Calculated properties

formula  space group  lab value  method  atomic volume [Å³/atom]
Hf2CoAuSn2  R3m  -  GGA-PBEsol  19.9
alpha-quartz SiO2  P3221  volume 12.56 Å³/atom (diffraction)  rigid-ion Morse (force field)  12.7
ScCdInC2  P-4m2  -  MACE-MPA-0 (machine-learned potential)  17.5
TiV2Fe3  P-3m1  -  PET-OMat-S (machine-learned potential)  12.2
SrCdGeTe4  P-42m  -  GGA-PBE  35.2
Ge5SiP6  Cm  -  PET-OMat-S+D3(BJ) (machine-learned potential)  19.3
ordered Ga0.5Al0.5As0.5P0.5  P3m1  -  GGA-PBEsol  21.5
ZnCd3Te4  P-43m  -  GGA-PBE  34.1
Ga3AsSb2  Imm2  -  PET-MAD-S 1.6 (machine-learned potential)  26.7
Ge3Sn4Si  Cm  -  SevenNet-l3i5 (machine-learned potential)  28.7
Ni  -  volume 10.94 Å³/atom (293 K, diffraction)  r2SCAN meta-GGA  10.5
CdZnSSe  P3m1  -  PET-OMat-S (machine-learned potential)  24.9
Hg2AsI  R3m  -  MACE-MPA-0 (machine-learned potential)  35.2
ordered Cd0.5Hg0.5S0.5Se0.5  P3m1  -  PET-MAD-S 1.6 (machine-learned potential)  27.5
NiSnBr6  R3  -  rev-vdW-DF2  28.3
CoFe  Imma  CoFe (Pm-3m): volume 11.66 Å³/atom (diffraction)  SevenNet-l3i5 (machine-learned potential)  11.5